Relaxed structures from a DFT study of Nb on B's site in BN (F-43m)

They can include metastable forms and reference structures, such as a clean host or a free molecule. Learned potentials proposed many of the starting structures, and made any amorphous part.

A periodic cell (B63N64Nb, charge +2), relaxed in r2SCAN with forces of up to 0.32 eV/Å left:
128
Lattice="-7.2194 0 7.2194 0 7.2194 7.2194 -7.2194 7.2194 0" pbc="T T T"
B -1.872 1.87 0.002
B -3.61 3.609 0.005
B -5.349 5.348 0.002
Nb -7.218 7.222 0.037
B -3.621 1.812 1.813
B -5.407 3.598 1.813
B -1.813 3.619 1.813
B -3.599 5.405 1.813
N -2.709 2.707 2.705
N -4.512 4.51 2.705
N -6.32 6.318 2.705
N -8.12 8.119 2.704
B -3.612 0.004 3.611
B -5.407 1.812 3.597
B -1.814 1.813 3.62
B -7.215 3.607 3.612
B -3.61 3.609 3.61
B -0.005 3.611 3.611
B -9.029 5.409 3.628
B -5.406 5.405 3.619
B -1.813 5.406 3.598
B -7.22 7.218 3.625
B -3.608 7.214 3.611
B -5.41 9.027 3.628
N -4.511 2.708 4.508
N -6.315 4.512 4.509
N -2.709 4.51 4.508
N -8.123 6.316 4.511
N -4.513 6.314 4.509
N -9.926 8.123 4.509
N -6.317 8.121 4.511
N -8.124 9.925 4.509
B -5.351 0.005 5.346
B -0.006 5.35 5.346
B -1.87 7.213 5.346
B -3.599 1.812 5.406
B -9.027 3.623 5.412
B -5.406 3.62 5.405
B -1.814 3.598 5.406
B -10.815 5.412 5.412
B -7.217 5.416 5.417
B -3.621 5.405 5.406
B -9.022 7.221 5.417
B -5.418 7.215 5.417
B -7.223 9.02 5.417
B -3.625 9.025 5.412
B -5.413 10.814 5.412
N -6.316 2.71 6.313
N -8.122 4.512 6.314
N -4.513 4.511 6.312
N -9.926 6.316 6.314
N -6.318 6.316 6.315
N -2.712 6.314 6.314
N -11.727 8.123 6.313
N -8.122 8.121 6.315
N -4.514 8.121 6.314
N -9.927 9.926 6.312
N -6.318 9.925 6.314
N -8.124 11.727 6.314
B -5.342 1.876 7.215
B -7.218 3.624 7.218
B -3.61 3.609 7.215
B -1.877 5.342 7.216
B -9.022 5.417 7.221
B -5.418 5.416 7.216
B -10.814 7.22 7.218
B -7.22 7.218 7.219
B -3.626 7.217 7.218
B -9.022 9.021 7.216
B -5.418 9.02 7.221
B -7.222 10.812 7.218
N -8.12 2.708 8.119
N -9.927 4.511 8.121
N -6.317 4.512 8.12
N -11.729 6.317 8.12
N -8.122 6.316 8.119
N -4.514 6.315 8.12
N -9.926 8.122 8.12
N -6.318 8.12 8.119
N -2.71 8.119 8.119
N -8.123 9.925 8.12
N -4.513 9.926 8.121
N -11.703 9.955 8.123
N -9.956 11.701 8.123
N -6.319 11.729 8.119
N -13.357 8.298 8.284
N -8.302 13.358 8.285
B -5.41 3.626 9.028
B -7.222 5.416 9.021
B -3.628 5.409 9.029
B -9.022 7.216 9.021
B -5.418 7.221 9.021
B -10.812 9.028 9.028
B -7.218 9.02 9.021
B -9.03 10.81 9.029
B -7.218 1.878 9.095
B -12.56 7.22 9.094
B -1.88 7.218 9.095
B -7.221 12.558 9.095
N -8.124 4.511 9.923
N -9.927 6.314 9.923
N -6.317 6.315 9.923
N -8.123 8.121 9.923
N -4.512 8.123 9.923
N -9.927 9.925 9.926
N -6.316 9.926 9.923
N -11.733 11.731 9.927
N -11.703 8.123 9.953
N -13.534 9.954 9.953
N -8.125 11.702 9.953
N -9.956 13.533 9.953
B -5.413 5.411 10.815
B -7.22 7.218 10.812
B -9.027 9.026 10.814
B -10.83 10.828 10.83
N -8.124 6.314 11.722
N -9.951 8.121 11.706
N -6.315 8.123 11.722
N -11.732 9.926 11.732
N -8.123 9.948 11.706
N -13.536 11.708 11.706
N -9.927 11.73 11.732
N -11.709 13.534 11.706
B -7.214 9.087 12.565
N -8.271 8.267 13.37
N -13.389 13.39 13.371
N -9.949 9.948 13.534
N -11.71 11.708 13.534

A periodic cell (B63N64Nb, atomic moments summing to 1.7 μB), relaxed in r2SCAN with forces of up to 0.50 eV/Å left:
128
Lattice="-7.2194 0 7.2194 0 7.2194 7.2194 -7.2194 7.2194 0" pbc="T T T"
Nb -7.218 7.233 0.016
B -1.806 3.61 1.806
B -3.609 5.414 1.805
N -2.708 2.705 2.706
N -4.514 4.512 2.704
N -6.321 6.32 2.704
N -8.117 8.117 2.706
B -3.611 3.609 3.61
B -5.415 5.413 3.611
B -1.806 5.414 3.609
B -7.22 7.217 3.61
B -9.025 9.023 3.612
B -5.409 9.029 3.624
N -4.513 2.704 4.511
N -6.316 4.511 4.51
N -2.708 4.511 4.511
N -8.123 6.315 4.512
N -4.513 6.314 4.51
N -9.926 8.122 4.511
N -6.317 8.121 4.512
N -8.123 9.925 4.511
B -9.031 3.622 5.409
B -5.414 3.61 5.414
B -10.816 5.407 5.409
B -7.218 5.414 5.414
B -3.612 5.413 5.414
B -9.024 7.22 5.415
B -5.415 7.217 5.414
B -10.828 9.023 5.415
B -7.221 9.022 5.415
B -3.623 9.029 5.409
B -9.025 10.826 5.414
B -5.408 10.814 5.407
N -6.322 2.705 6.319
N -8.123 4.513 6.315
N -4.513 4.511 6.312
N -9.925 6.316 6.315
N -6.317 6.316 6.315
N -2.708 6.319 6.318
N -11.733 8.116 6.321
N -8.121 8.12 6.317
N -4.515 8.121 6.315
N -9.927 9.925 6.313
N -6.317 9.925 6.314
N -8.119 11.729 6.318
B -7.22 3.609 7.22
B -9.025 5.413 7.221
B -5.415 5.413 7.218
B -10.829 7.218 7.22
B -7.22 7.217 7.219
B -3.612 7.216 7.219
B -9.025 9.023 7.219
B -5.416 9.023 7.22
B -10.828 10.83 7.223
B -7.221 10.827 7.22
B -12.581 9.076 7.255
B -9.071 12.585 7.251
N -8.119 2.705 8.116
N -9.928 4.511 8.122
N -6.317 4.513 8.121
N -11.734 6.32 8.117
N -8.123 6.316 8.12
N -4.514 6.315 8.121
N -9.926 8.121 8.121
N -6.319 8.121 8.119
N -2.71 8.117 8.115
N -8.124 9.925 8.121
N -4.513 9.926 8.12
N -11.694 9.964 8.125
N -9.96 11.696 8.123
N -6.321 11.73 8.116
N -13.333 8.325 8.325
N -8.316 13.342 8.311
B -5.409 3.622 9.031
B -7.222 5.413 9.024
B -3.621 5.407 9.03
B -9.026 7.217 9.025
B -5.416 7.22 9.023
B -10.816 9.029 9.031
B -7.22 9.023 9.024
B -3.613 9.024 9.024
B -9.032 10.816 9.031
B -5.416 10.826 9.024
B -12.581 7.254 9.078
B -14.403 9.078 9.081
B -7.255 12.583 9.072
B -9.075 14.403 9.073
N -8.125 4.511 9.925
N -9.928 6.314 9.926
N -6.317 6.315 9.922
N -8.123 8.121 9.923
N -4.514 8.123 9.923
N -9.928 9.925 9.926
N -6.316 9.925 9.924
N -11.731 11.73 9.925
N -11.695 8.124 9.962
N -13.533 9.964 9.963
N -8.125 11.696 9.958
N -9.963 13.532 9.96
B -5.409 5.407 10.816
B -10.829 7.223 10.83
B -7.221 7.217 10.828
B -9.031 9.029 10.816
B -5.416 9.023 10.827
B -14.436 10.83 10.83
B -10.829 10.829 10.829
B -7.224 10.829 10.829
B -9.03 12.627 10.84
B -10.83 14.436 10.829
N -8.119 6.319 11.73
N -9.962 8.124 11.695
N -6.323 8.117 11.729
N -11.73 9.925 11.728
N -8.127 9.961 11.694
N -13.532 11.695 11.696
N -9.927 11.73 11.729
N -11.696 13.529 11.694
B -9.077 7.252 12.584
B -7.258 9.074 12.581
B -14.405 12.581 12.584
B -12.583 14.401 12.581
N -8.323 8.317 13.335
N -13.34 13.336 13.335
N -9.964 9.961 13.531
N -11.698 11.695 13.531
B -9.08 9.075 14.401
B -10.83 10.829 14.435
B -12.584 12.579 14.401

A periodic cell (B63N64Nb, charge -2), relaxed in r2SCAN with forces of up to 0.52 eV/Å left:
128
Lattice="-7.2194 0 7.2194 0 7.2194 7.2194 -7.2194 7.2194 0" pbc="T T T"
B -3.608 1.804 1.805
B -5.416 3.612 1.805
B -7.242 5.393 1.869
B -9.046 7.198 1.868
N -2.706 2.709 2.709
N -4.511 4.515 2.708
N -6.322 6.316 2.723
N -8.124 8.118 2.723
B -5.417 1.803 3.616
B -3.609 3.612 3.614
B -5.42 5.42 3.615
B -1.804 5.418 3.615
B -7.221 7.219 3.611
B -9.019 9.02 3.615
B -5.421 9.018 3.598
N -4.51 2.71 4.514
N -6.317 4.513 4.511
N -2.702 4.519 4.519
N -8.127 6.313 4.513
N -4.514 6.317 4.512
N -9.927 8.123 4.511
N -6.319 8.121 4.513
N -8.122 9.927 4.512
B -7.244 1.876 5.392
B -5.418 3.616 5.423
B -7.224 5.412 5.411
B -3.615 5.417 5.419
B -12.564 7.195 5.391
B -9.028 7.216 5.411
B -5.415 7.22 5.413
B -10.823 9.021 5.422
B -7.22 9.024 5.413
B -3.63 9.035 5.406
B -9.023 10.828 5.42
B -5.403 10.808 5.406
N -6.321 2.726 6.315
N -8.128 4.513 6.311
N -4.514 4.513 6.315
N -9.926 6.312 6.311
N -6.32 6.316 6.316
N -2.716 6.333 6.333
N -11.714 8.118 6.315
N -8.124 8.119 6.316
N -4.519 8.124 6.317
N -9.926 9.927 6.315
N -6.317 9.921 6.316
N -8.105 11.729 6.333
Nb -0.188 7.021 6.997
B -9.048 1.874 7.197
B -7.222 3.611 7.221
B -12.563 5.389 7.195
B -9.029 5.41 7.218
B -5.414 5.411 7.222
B -10.828 7.218 7.22
B -7.223 7.217 7.219
B -3.614 7.226 7.228
B -12.66 9 7.236
B -9.03 9.025 7.221
B -5.415 9.025 7.221
B -10.847 10.813 7.231
B -7.214 10.827 7.229
B -3.615 10.823 7.211
B -9.067 12.596 7.299
N -8.124 2.726 8.118
N -9.927 4.512 8.122
N -6.319 4.516 8.12
N -11.715 6.316 8.118
N -8.123 6.317 8.119
N -4.518 6.317 8.124
N -9.924 8.12 8.12
N -6.319 8.121 8.12
N -2.705 8.123 8.121
N -11.725 9.933 8.113
N -8.122 9.922 8.123
N -4.513 9.927 8.125
N -9.976 11.684 8.124
N -6.316 11.735 8.12
N -13.437 8.227 8.23
N -8.335 13.324 8.402
B -9.017 3.614 9.023
B -10.825 5.422 9.022
B -7.22 5.412 9.025
B -12.656 7.238 9.008
B -9.028 7.219 9.026
B -5.414 7.221 9.026
B -14.422 9.005 9.009
B -10.841 9.02 9.019
B -7.218 9.026 9.027
B -12.639 10.817 9.019
B -9.037 10.813 9.033
B -10.846 12.622 9.033
N -8.124 4.514 9.928
N -9.926 6.316 9.928
N -6.316 6.316 9.922
N -11.725 8.115 9.932
N -8.123 8.123 9.922
N -4.514 8.125 9.925
N -13.543 9.934 9.933
N -9.938 9.919 9.917
N -6.314 9.926 9.925
N -11.74 11.72 9.918
N -8.128 11.685 9.962
N -9.974 13.531 9.961
B -10.848 7.228 10.814
B -7.212 7.227 10.833
B -9.036 9.034 10.813
B -14.431 10.811 10.813
B -10.837 10.821 10.822
B -7.229 10.827 10.826
B -12.624 12.622 10.812
B -9.035 12.624 10.836
B -10.831 14.43 10.826
N -8.105 6.334 11.735
N -9.977 8.129 11.682
N -6.316 8.123 11.735
N -11.739 9.919 11.718
N -8.128 9.966 11.68
N -13.529 11.679 11.68
N -9.933 11.725 11.724
N -11.692 13.53 11.679
B -9.074 7.304 12.596
B -9.035 10.835 12.625
B -14.351 12.581 12.588
B -10.822 12.623 12.624
N -8.344 8.419 13.316
N -13.239 13.309 13.311
N -9.978 9.964 13.532
N -11.692 11.679 13.532

A periodic cell (B63N64Nb, charge -2, atomic moments summing to 1.5 μB), relaxed in r2SCAN with forces of up to 0.23 eV/Å left:
128
Lattice="-7.2194 0 7.2194 0 7.2194 7.2194 -7.2194 7.2194 0" pbc="T T T"
B -1.806 3.607 1.8
B -3.619 5.414 1.8
N -2.713 2.702 2.701
N -4.52 4.509 2.701
N -6.319 6.327 2.713
N -8.118 8.119 2.714
B -3.616 3.605 3.608
B -5.421 5.417 3.611
B -1.807 5.413 3.607
B -7.224 7.219 3.614
B -3.604 7.224 3.62
B -9.024 9.017 3.612
B -7.219 10.832 3.618
N -4.52 2.702 4.51
N -6.32 4.51 4.509
N -2.714 4.506 4.507
N -8.126 6.314 4.513
N -4.515 6.312 4.51
N -9.931 8.12 4.51
N -6.317 8.123 4.515
N -8.129 9.923 4.51
B -3.616 1.8 5.412
B -5.421 3.608 5.415
B -7.224 5.411 5.411
B -3.617 5.415 5.415
B -9.03 7.217 5.411
B -5.415 7.217 5.412
B -7.223 9.024 5.411
B -9.025 10.821 5.414
N -6.322 2.712 6.325
N -8.127 4.513 6.314
N -4.515 4.511 6.312
N -9.928 6.314 6.314
N -6.32 6.315 6.315
N -2.72 6.314 6.31
N -11.736 8.115 6.322
N -8.125 8.119 6.314
N -4.517 8.121 6.311
N -9.929 9.923 6.311
N -6.318 9.921 6.31
N -8.125 11.715 6.309
B -7.228 3.609 7.225
B -9.03 5.411 7.221
B -5.413 5.41 7.22
B -10.835 7.215 7.222
B -7.223 7.216 7.22
B -3.616 7.214 7.217
B -9.028 9.025 7.22
B -5.415 9.022 7.218
B -1.835 9.024 7.189
B -10.818 10.84 7.225
B -7.225 10.821 7.215
B -9.051 12.605 7.241
B -5.413 12.585 7.182
Nb -14.278 7.329 7.279
B -12.56 9.104 7.263
N -8.119 2.712 8.12
N -9.935 4.509 8.12
N -6.317 4.512 8.123
N -11.741 6.325 8.117
N -8.126 6.313 8.119
N -4.518 6.311 8.12
N -9.928 8.121 8.122
N -6.322 8.117 8.118
N -2.727 8.114 8.11
N -8.128 9.92 8.12
N -4.517 9.921 8.118
N -11.673 9.981 8.125
N -9.953 11.706 8.119
N -6.325 11.707 8.108
N -8.303 13.351 8.258
N -13.267 8.406 8.398
B -7.225 5.408 9.025
B -9.03 7.215 9.025
B -5.415 7.215 9.024
B -10.811 9.038 9.038
B -7.224 9.022 9.024
B -3.618 9.012 9.016
B -12.621 10.844 9.039
B -9.026 10.827 9.028
B -5.427 10.82 9.016
B -10.833 12.63 9.027
B -7.253 12.612 9.014
B -9.042 14.406 9.014
B -12.574 7.256 9.102
B -14.421 9.082 9.09
N -8.129 4.51 9.923
N -9.932 6.312 9.922
N -6.319 6.311 9.921
N -8.127 8.119 9.921
N -4.517 8.118 9.923
N -9.922 9.931 9.928
N -6.321 9.92 9.924
N -11.727 11.733 9.927
N -9.951 13.535 9.949
N -11.679 8.127 9.98
N -13.537 9.977 9.981
N -8.122 11.706 9.952
B -7.229 7.21 10.828
B -12.624 9.038 10.85
B -9.031 9.028 10.824
B -5.423 9.015 10.83
B -10.827 10.83 10.834
B -7.23 10.831 10.828
B -12.629 12.623 10.821
B -9.027 12.63 10.833
B -10.825 14.427 10.825
N -8.13 6.309 11.718
N -9.957 8.119 11.698
N -6.329 8.108 11.721
N -11.729 9.928 11.734
N -8.127 9.957 11.697
N -13.54 11.695 11.69
N -9.927 11.729 11.729
N -11.697 13.528 11.693
B -9.059 7.242 12.605
B -10.835 9.028 12.63
B -7.275 9.042 12.595
B -12.63 10.822 12.626
B -9.033 10.831 12.63
B -14.419 12.589 12.596
B -10.824 12.623 12.628
B -12.615 14.378 12.584
N -8.325 8.281 13.345
N -13.367 13.307 13.321
N -9.959 9.955 13.535
N -11.698 11.694 13.533
B -10.83 10.824 14.43

A periodic cell (B63N64Nb, charge -1, atomic moments summing to 0.9 μB), relaxed in r2SCAN with forces of up to 0.54 eV/Å left:
128
Lattice="-7.2194 0 7.2194 0 7.2194 7.2194 -7.2194 7.2194 0" pbc="T T T"
B -3.612 1.807 1.804
B -5.417 3.618 1.805
B -7.256 5.377 1.887
N -2.71 2.712 2.705
N -4.515 4.521 2.702
N -6.329 6.319 2.722
N -8.127 8.115 2.706
B -1.807 1.804 3.608
B -3.615 3.617 3.608
B -5.42 5.423 3.616
B -7.222 7.22 3.612
B -5.415 9.02 3.605
N -4.513 2.711 4.509
N -6.321 4.514 4.511
N -2.709 4.521 4.509
N -8.13 6.315 4.512
N -4.518 6.318 4.511
N -9.928 8.124 4.508
N -6.321 8.124 4.511
N -8.127 9.928 4.509
B -3.609 1.805 5.412
B -7.248 1.856 5.395
B -5.419 3.617 5.414
B -1.811 3.618 5.409
B -7.224 5.415 5.413
B -3.62 5.423 5.414
B -9.028 7.219 5.413
B -5.418 7.221 5.413
B -7.222 9.027 5.412
B -3.616 9.023 5.408
N -6.318 2.724 6.31
N -8.127 4.513 6.311
N -4.518 4.513 6.313
N -9.928 6.315 6.308
N -6.321 6.318 6.315
N -2.724 6.32 6.325
N -11.73 8.12 6.308
N -8.125 8.124 6.314
N -4.518 8.123 6.316
N -9.928 9.929 6.31
N -6.32 9.931 6.313
N -8.117 11.753 6.322
B -5.411 1.833 7.239
B -9.043 1.856 7.191
B -7.222 3.612 7.216
B -3.627 3.595 7.223
B -12.557 5.382 7.18
B -9.027 5.415 7.216
B -5.418 5.413 7.219
B -10.829 7.222 7.216
B -7.223 7.22 7.217
B -3.615 7.22 7.219
B -9.029 9.027 7.218
B -5.418 9.027 7.218
B -7.22 10.843 7.22
Nb -7.27 14.192 7.196
B -9.117 12.584 7.271
N -8.126 2.724 8.116
N -9.926 4.514 8.116
N -6.318 4.513 8.119
N -11.715 6.319 8.108
N -8.123 6.318 8.117
N -4.519 6.316 8.122
N -9.927 8.124 8.116
N -6.32 8.124 8.118
N -2.709 8.119 8.121
N -11.716 9.941 8.116
N -8.125 9.931 8.118
N -4.516 9.929 8.12
N -9.986 11.677 8.127
N -6.326 11.749 8.113
N -13.416 8.294 8.239
N -8.381 13.298 8.388
B -7.199 1.835 9.027
B -9.024 3.615 9.02
B -10.824 5.425 9.019
B -7.22 5.414 9.021
B -3.632 5.402 9.034
B -12.65 7.246 9.007
B -9.027 7.222 9.022
B -5.417 7.22 9.023
B -10.834 9.021 9.026
B -7.222 9.027 9.023
B -12.636 10.823 9.023
B -9.04 10.809 9.037
B -9.087 14.409 9.091
N -8.124 4.513 9.919
N -9.926 6.318 9.921
N -6.315 6.316 9.919
N -11.717 8.115 9.94
N -8.122 8.124 9.921
N -4.515 8.125 9.922
N -13.541 9.942 9.942
N -9.936 9.917 9.925
N -6.318 9.929 9.921
N -11.738 11.721 9.921
N -8.13 11.68 9.974
N -9.978 13.531 9.971
B -7.218 3.596 10.813
B -9.024 5.423 10.821
B -5.406 5.402 10.809
B -10.836 7.224 10.823
B -7.218 7.223 10.825
B -3.614 7.214 10.828
B -9.033 9.024 10.823
B -5.417 9.026 10.827
B -10.834 10.819 10.827
B -7.228 10.82 10.837
B -9.038 12.62 10.845
N -8.112 6.322 11.713
N -9.957 8.12 11.7
N -6.315 8.122 11.728
N -11.733 9.917 11.724
N -8.126 9.949 11.7
N -13.531 11.679 11.674
N -9.93 11.722 11.729
N -11.691 13.531 11.683
B -14.386 12.589 12.546
B -9.028 7.264 12.63
B -12.623 10.81 12.621
B -9.031 10.828 12.629
B -10.816 12.62 12.622
B -12.571 14.411 12.576
N -13.276 13.309 13.283
N -8.274 8.338 13.381
N -9.958 9.95 13.533
N -11.686 11.682 13.53
B -10.824 10.82 14.431

A periodic cell (B63N64Nb, charge -1, atomic moments summing to 2.1 μB), relaxed in r2SCAN with forces of up to 0.60 eV/Å left:
128
Lattice="-7.2194 0 7.2194 0 7.2194 7.2194 -7.2194 7.2194 0" pbc="T T T"
N -2.707 2.705 2.709
N -4.513 4.511 2.708
N -6.32 6.32 2.714
N -8.119 8.116 2.713
B -5.415 1.802 3.617
B -3.61 3.609 3.613
B -9.029 5.409 3.619
B -5.418 5.416 3.616
B -1.805 5.415 3.616
B -7.22 7.218 3.615
B -3.616 7.223 3.608
B -9.022 9.019 3.616
B -5.41 9.029 3.618
B -7.215 10.823 3.609
N -4.512 2.705 4.514
N -6.317 4.512 4.513
N -2.706 4.512 4.515
N -8.123 6.314 4.514
N -4.514 6.315 4.514
N -9.926 8.121 4.513
N -6.315 8.123 4.512
N -8.123 9.923 4.513
B -5.417 3.611 5.415
B -7.221 5.413 5.414
B -3.61 5.417 5.415
B -9.025 7.217 5.414
B -5.415 7.22 5.414
B -10.828 9.019 5.416
B -7.218 9.023 5.414
B -9.022 10.825 5.416
N -6.323 2.71 6.317
N -8.124 4.511 6.315
N -4.513 4.513 6.315
N -9.925 6.314 6.316
N -6.317 6.316 6.317
N -2.708 6.325 6.319
N -11.731 8.112 6.319
N -8.122 8.12 6.317
N -4.514 8.123 6.315
N -9.926 9.923 6.314
N -6.315 9.923 6.315
N -8.115 11.725 6.319
B -7.223 3.608 7.224
B -9.025 5.412 7.222
B -5.414 5.412 7.223
B -10.828 7.215 7.224
B -7.219 7.219 7.222
B -3.611 7.222 7.226
B -9.026 9.024 7.223
B -5.414 9.024 7.222
B -10.828 10.828 7.226
B -7.215 10.826 7.226
B -3.612 10.828 7.218
B -12.593 9.065 7.26
B -9.065 12.587 7.26
N -8.124 2.717 8.12
N -9.927 4.513 8.123
N -6.316 4.511 8.123
N -11.722 6.316 8.12
N -8.121 6.316 8.121
N -4.514 6.315 8.123
N -9.926 8.122 8.123
N -6.317 8.121 8.122
N -2.715 8.12 8.119
N -8.123 9.923 8.123
N -4.513 9.923 8.124
N -11.697 9.96 8.122
N -9.962 11.697 8.123
N -6.316 11.719 8.12
N -13.349 8.313 8.307
N -8.31 13.335 8.312
B -9.025 3.614 9.025
B -10.825 5.415 9.025
B -7.22 5.412 9.025
B -9.025 7.218 9.024
B -5.414 7.219 9.026
B -10.822 9.029 9.029
B -7.218 9.024 9.026
B -3.613 9.021 9.025
B -12.629 10.834 9.031
B -9.029 10.821 9.03
B -5.416 10.822 9.025
B -10.837 12.628 9.03
B -12.604 7.245 9.055
B -14.411 9.056 9.056
B -7.243 12.599 9.057
B -9.055 14.407 9.057
N -8.123 4.514 9.928
N -9.924 6.316 9.927
N -6.317 6.314 9.926
N -8.123 8.122 9.926
N -4.515 8.121 9.928
N -9.929 9.928 9.922
N -6.315 9.922 9.929
N -11.731 11.73 9.924
N -11.703 8.12 9.956
N -13.539 9.955 9.957
N -8.121 11.702 9.958
N -9.956 13.535 9.956
B -7.218 7.219 10.835
B -9.034 9.034 10.816
B -10.83 10.828 10.83
B -7.225 10.834 10.826
B -12.626 12.624 10.819
B -10.824 14.432 10.828
N -8.118 6.322 11.736
N -9.97 8.129 11.687
N -6.321 8.116 11.738
N -11.733 9.927 11.727
N -8.128 9.97 11.686
N -13.531 11.689 11.688
N -9.928 11.732 11.727
N -11.691 13.529 11.689
B -9.085 7.266 12.58
B -10.843 9.036 12.627
B -7.264 9.087 12.58
B -12.624 10.817 12.629
B -9.037 10.841 12.627
B -14.393 12.573 12.585
B -10.818 12.622 12.629
B -12.578 14.389 12.587
N -8.357 8.365 13.312
N -13.312 13.302 13.327
N -9.969 9.967 13.537
N -11.691 11.691 13.538
Nb -7.232 7.224 14.379
B -9.07 9.073 14.416
B -12.593 12.589 14.419

A periodic cell (B63N64Nb, charge +1, atomic moments summing to 0.9 μB), relaxed in r2SCAN with forces of up to 0.17 eV/Å left:
128
Lattice="-7.2194 0 7.2194 0 7.2194 7.2194 -7.2194 7.2194 0" pbc="T T T"
Nb -7.22 7.219 0.038
B -3.615 1.808 1.806
B -5.412 3.606 1.806
B -1.809 3.612 1.806
B -3.606 5.41 1.806
N -2.707 2.706 2.704
N -4.513 4.511 2.704
N -6.32 6.319 2.711
N -8.12 8.118 2.711
B -3.612 0.001 3.611
B -1.811 1.809 3.617
B -7.218 3.607 3.611
B -3.61 3.609 3.609
B -0.003 3.61 3.611
B -9.031 5.408 3.628
B -5.41 5.408 3.617
B -1.811 5.408 3.598
B -7.22 7.219 3.622
B -3.608 7.216 3.611
B -5.409 9.028 3.628
N -4.512 2.707 4.509
N -6.316 4.51 4.512
N -2.708 4.511 4.509
N -8.123 6.315 4.514
N -4.512 6.313 4.512
N -9.928 8.123 4.512
N -6.317 8.122 4.514
N -8.124 9.927 4.512
B -3.605 1.809 5.412
B -9.026 3.619 5.41
B -5.41 3.612 5.412
B -1.81 3.605 5.412
B -10.818 5.412 5.409
B -7.217 5.414 5.417
B -3.615 5.409 5.412
B -9.024 7.221 5.417
B -5.416 7.215 5.417
B -7.222 9.023 5.417
B -3.622 9.025 5.41
B -5.413 10.818 5.41
N -6.321 2.704 6.317
N -8.122 4.511 6.315
N -4.513 4.51 6.314
N -9.926 6.316 6.315
N -6.318 6.316 6.316
N -2.709 6.319 6.316
N -11.731 8.119 6.316
N -8.122 8.121 6.316
N -4.514 8.121 6.314
N -9.927 9.926 6.314
N -6.318 9.926 6.315
N -8.119 11.733 6.317
B -7.218 3.614 7.218
B -3.61 3.609 7.219
B -9.023 5.415 7.22
B -5.416 5.414 7.217
B -10.821 7.22 7.218
B -7.22 7.219 7.218
B -3.618 7.216 7.218
B -9.024 9.023 7.218
B -5.417 9.022 7.22
B -12.581 9.075 7.234
B -7.222 10.822 7.218
B -3.61 10.828 7.219
B -9.078 12.581 7.234
N -8.115 2.702 8.116
N -9.927 4.51 8.119
N -6.316 4.511 8.12
N -11.732 6.322 8.117
N -8.122 6.316 8.118
N -4.514 6.315 8.12
N -9.926 8.122 8.12
N -6.318 8.121 8.118
N -2.707 8.115 8.117
N -8.123 9.926 8.12
N -4.513 9.927 8.119
N -11.703 9.954 8.125
N -9.956 11.702 8.125
N -6.325 11.734 8.116
N -13.346 8.301 8.319
N -8.313 13.355 8.319
B -5.411 3.622 9.03
B -7.222 5.414 9.02
B -3.625 5.409 9.03
B -9.024 7.216 9.02
B -5.416 7.22 9.02
B -10.815 9.028 9.031
B -7.218 9.023 9.02
B -9.029 10.815 9.03
B -12.568 7.237 9.09
B -14.42 9.085 9.088
B -7.239 12.571 9.088
B -9.091 14.419 9.09
N -8.124 4.509 9.921
N -9.928 6.313 9.921
N -6.317 6.315 9.92
N -8.123 8.122 9.92
N -4.511 8.123 9.921
N -9.927 9.927 9.926
N -6.316 9.928 9.921
N -11.732 11.73 9.926
N -11.697 8.124 9.963
N -13.533 9.958 9.961
N -8.126 11.698 9.961
N -9.963 13.532 9.963
B -5.411 5.41 10.814
B -7.22 7.218 10.814
B -9.029 9.027 10.814
B -5.41 9.029 10.817
B -10.83 10.828 10.83
N -8.124 6.314 11.716
N -9.957 8.122 11.697
N -6.316 8.122 11.716
N -11.731 9.928 11.733
N -8.124 9.953 11.699
N -13.535 11.704 11.699
N -9.928 11.729 11.733
N -11.703 13.534 11.698
B -9.081 7.229 12.568
B -7.231 9.077 12.571
B -14.428 12.58 12.571
B -12.578 14.427 12.569
N -8.284 8.274 13.338
N -13.375 13.382 13.339
N -9.95 9.947 13.532
N -11.709 11.709 13.532
B -9.071 9.069 14.421
B -12.588 12.588 14.421
